Calculated properties

Calculations on the (213) facet of HgZnSn$_2$Sb$_4$ in I$\bar{4}$, #82 with RPBE yield a surface energy of 0.3 J/m².
With r2SCAN+U, we obtain for UTa$_2$O$_7$ in Imma, #74 a magnetic moment of 0.0 μB per atom.
Calculations on ZrTi$_2$N in Cmmm, #65 with r²SCAN yield a formation energy of -1.1 eV per atom.
Calculations on rutile niobium(IV) oxide (no spin) with r²SCAN yield a bulk modulus of 255 GPa. In the lab, NbO2 (distorted rutile (alpha), I41/a) shows a bulk modulus of 236 GPa (single crystal, ultrasonic measurements).
Calculations on Li$_2$MgTl in Fm$\bar{3}$m, #225 with r2SCAN+rVV10 yield a shear modulus of 22 GPa and a Young's modulus of 53 GPa.
With r2SCAN+rVV10, against HSE06's band edges, we obtain for interstitial H in Ag$_2$HgGeTeS$_3$ in Cm, #8 a formation energy of interstitial H⁺ at the valence-band top of 0.60 eV.
Calculations on Sn$_4$(CO$_3$)I$_6$·H$_2$O in P2$_1$/m, #11 with HSE yield a theoretical band gap of 2.7 eV.
With r2SCAN+rVV10, we obtain for Ba$_3$SiI$_2$ in Fddd, #70 a formation energy of -1.3 eV per atom.
Calculations on Th2PI2 in P-3m1 with vdW-DF3-opt2 yield a volume of 32 Å³ per atom.
With r²SCAN, we obtain for the (001) facet of CaCu$_2$In in Pmma, #51 (remark: on (001), C next to In, H to Ca and In) an energy of CH4's fragments side by side in r2SCAN of 0.47 eV.
With r2SCAN+U, we obtain for a neutral vacancy on the Ni sublattice in NiTeO$_4$ in P2$_1$/c, #14 (Ni-rich) a formation energy of 6.0 eV.
Calculations on Bi$_{17}$In$_7$O$_{36}$ in P1, #1 (no spin) with r2SCANh yield a formation energy of -1.3 eV per atom.
Calculations on Au$_3$Te$_6$Se$_4$ in P$\bar{1}$, #2 with r2SCAN+rVV10 yield a shear modulus of 9 GPa and a Young's modulus of 24 GPa.
With r²SCAN, we obtain for orthorhombic TmFe2Al in Pmma a density of 7.63 g/cm³, an energy above competing phases of 2 meV/atom and a states at Fermi level of 0.50 per eV per atom.
With r2SCAN+rVV10, we obtain for Rb$_4$ZrSe$_4$ in P4$_2$/nmc, #137 a shear modulus of 6 GPa and a Young's modulus of 17 GPa.
Calculations on half-Heusler TiPtGe with r²SCAN yield a bulk modulus of 167 GPa.
Calculations on a neutral vacancy on the S sublattice in SrPm$_4$S$_5$ in R$\bar{3}$m, #166 with r²SCAN (remark: 4f moments left out) yield a change of the net moment by a vacancy of 0.00 μB.
Calculations on the (123) facet of Ag$_2$BeSnS$_4$ in I$\bar{4}$, #82 with r2SCAN+rVV10 (remark: may be polar) yield a surface energy of 0.7 J/m².
Calculations on Cs6K7 in P63/mmc with r2SCAN+rVV10 yield a volume of 94 Å³ per atom.
With r²SCAN, we obtain for Mn5Co6Ga in Immm a magnetic moment of 1.7 μB per atom.
With r²SCAN, we obtain for NaHf$_4$N$_5$ in I4/m, #87 a shear modulus of 177 GPa and a Young's modulus of 427 GPa.
Calculations on the (210) surface of BaGe2 in Pnma with PET-MAD yield an adsorption energy of whole H2 by a learned potential, which relaxed the structures of -0.10 eV.
With r²SCAN, we obtain for ZrTa$_5$C$_5$ in Cm, #8 a magnetic moment of 0.0 μB per atom.
With r²SCAN, we obtain for Ni13ZnGe8 in P3121 a magnetic moment of 0.0 μB per atom.
With r²SCAN, we obtain for the (112) facet of ZrTi$_3$Sb$_2$ in I4mm, #107 a surface energy of 1.4 J/m².
Calculations on SrSn in Cmcm, #63 with r²SCAN yield a volume of 35 Å³ per atom. In the lab, it shows a volume of 33.92 Å³/atom (diffraction).
With r²SCAN, we obtain for Hf$_3$P in I$\bar{4}$, #82 a shear modulus of 84 GPa and a Young's modulus of 210 GPa.
Calculations on Y$_3$BiS$_6$ in P2$_1$/m, #11 with r2SCAN+rVV10, without spin-orbit coupling, averaged at 300 K, over all directions yield a mean hole mass of 1.49 mₑ.
With r2SCAN+rVV10, we obtain for AgZn$_2$AlSe$_4$ in I$\bar{4}$2m, #121 a density of 5.17 g/cm³, an energy above competing phases of 10 meV/atom and a cohesive energy of 3.39 eV/atom.
With DD-r2SCANH with spin-orbit coupling, we obtain for CuAlSeS in I212121 a theoretical band gap of 3.0 eV.
Calculations on RhGe in Pnma with LDA yield a formation energy of -0.6 eV per atom. Measurements on it find a formation enthalpy of -110 kJ/mol (by direct synthesis calorimetry).
With r²SCAN, we obtain for the (10$\bar{1}$0) facet of Nb$_2$Fe$_3$Al in P6$_3$/mmc, #194 a surface energy of 2.6 J/m².